First-principles data

* LiO (space group Pnma), (010) slab, thickness t = 9.8 Å: HSE12s theoretical smallest direct gap 4.686 eV [observed: bulk LiO (P63/mmc): optical gap 3.0 eV (powder, 295 K, UV/Vis diffuse reflectance)]
* Sc2GeTe4 (space group I-4m2): PBEsol (remark: doubtful: the gap is so narrow that the bands may be crossed or inverted) theoretical energy gap 0.07 eV